Simulation summary

Be₆MgN₄ (space group No. 166) | r2SCAN | volume 7.5 Å³/atom
Bi₃Lu₅S₁₂ (space group No. 5), (0 0 1)-oriented surface | band alignment in G0W0 (on r2SCAN's bands) | ionisation energy by G0W0 at the most stable face 6.32 eV | electron affinity by G0W0 2.98 eV
Mg₈Cs₂SbAs₅ (space group No. 123) | HSE06 | calculated band gap 1.50 eV
MoNbInO₇ (space group No. 147) | r2SCAN+rVV10 | volume 13.8 Å³/atom
Zn₃YP₃ (space group No. 194), (0001)-oriented surface | r2SCAN (remark: may be polar) | surface energy 0.74 J/m2
NbAs (space group No. 109) | r2SCAN+rVV10 | volume 17.4 Å³/atom; vs observed: volume = 17.39 Å³/atom (diffraction)
In₂₃CmAs₈Se₂₄ (space group No. 8) | r2SCAN+rVV10 | volume 29.4 Å³/atom
LiBaAgSnS4 (space group I-4), (100) surface | r2SCAN+rVV10 | surface energy 0.53 J/m2
CaHf₂C₂N₆ (space group No. 166) | G0W0 from r2SCAN | calculated band gap by G0W0 3.88 eV
Zr4PdCuGe4P2S2 (space group P-4m2) | r2SCAN | net moment 0.00 μB/atom
CsGaC7Sb2 (space group C2/m) | r2SCAN+rVV10 | net moment 0.00 μB/atom
ilmenite-type TiZnO₃ | r2SCANh | volume 10.2 Å³/atom
MoO₃ (space group No. 62), (3 0 2)-oriented surface | r2SCAN+U | surface energy 0.26 J/m2
IrY₃Te₂ (space group No. 164) | r2SCAN | bulk modulus 56 GPa
InLaTe (space group No. 129), no spin | r2SCAN+rVV10 | density 6.80 g/cm³ | cohesive energy 4.36 eV/atom | states at Fermi level 0.536 per eV per atom
Pt₂₆Sc₅Te₁₀ (space group No. 79) | r2SCAN, harmonic | lowest optical phonon at Γ (negative if imaginary) by r2SCAN 46 cm⁻¹ | highest phonon at Γ without the LO shift by r2SCAN 255 cm⁻¹ | lowest phonon among the waves that double the cell (negative if imaginary) by r2SCAN 14 cm⁻¹ | most imaginary phonon (negative, or 0 if there is none) by r2SCAN 0 cm⁻¹ | top of the phonon spectrum by r2SCAN 263 cm⁻¹ | mean phonon frequency by r2SCAN 133 cm⁻¹
Nb₃BiK₁₂O₁₆ (space group No. 160) | r2SCAN | energy of formation -2.12 eV/atom
HgMg₂Se₂ (space group No. 158) | r2SCAN+rVV10 | energy of formation -1.05 eV/atom
Ru₃SrO₆ (space group No. 12) | r2SCAN | energy of formation -1.46 eV/atom
LiCaGaN2 (space group P21/c) | r2SCAN | energy of formation -0.86 eV/atom
Zn₂La₄CsGeAsO₅ (space group No. 11) | r2SCAN | net moment 0.00 μB/atom
BiKO₃ (space group No. 163) | HSE06 | energy of formation -1.10 eV/atom
Zn₁₅Ni₁₃Co₂O₃₂H₂ (space group No. 8) | r2SCAN+U | volume 9.4 Å³/atom
AlKAs₄ (space group No. 62) | HSE06 | calculated least direct gap 0.80 eV | calculated band gap with spin-orbit coupling 0.78 eV | density 3.89 g/cm³